Simulation summary

* Ba3Dy2P4S16 [Pbcn]: LAK (remark: 4f levels left out) calculated band gap 2.96 eV
* B20 FeGe: B3LYP calculated band gap 0.00 eV [observed: band gap = 0 eV (a metal, no gap)]
* vacancy-ordered double perovskite Cs$_{2}$TeBr$_{6}$, geometry: r2SCAN-rVV10: r2SCANh calculated band gap 2.57 eV [observed: optical gap = 2.2 eV (optical)]
* Sr$_{2}$Bi$_{2}$O$_{5}$ [Pnma, no. 62], at the r²SCAN equilibrium geometry: G₀W₀@r2SCAN calculated band gap 4.01 eV
* tetragonal SrWO$_{4}$, at the r²SCAN equilibrium geometry: QSGW calculated band gap 8.24 eV
* Pd(IO3)2 [Pbca], on the r2SCAN+rVV10 structure: QSGW calculated band gap 4.07 eV
* cotunnite-type SnCl$_{2}$ [Pnma, no. 62], geometry: r2SCAN-rVV10: HISS calculated band gap 4.25 eV [observed: band gap = 3.9 eV (300 K, diffuse reflectance)]
* half-Heusler TiNiSb, at the r²SCAN equilibrium geometry: HISS calculated band gap 0.00 eV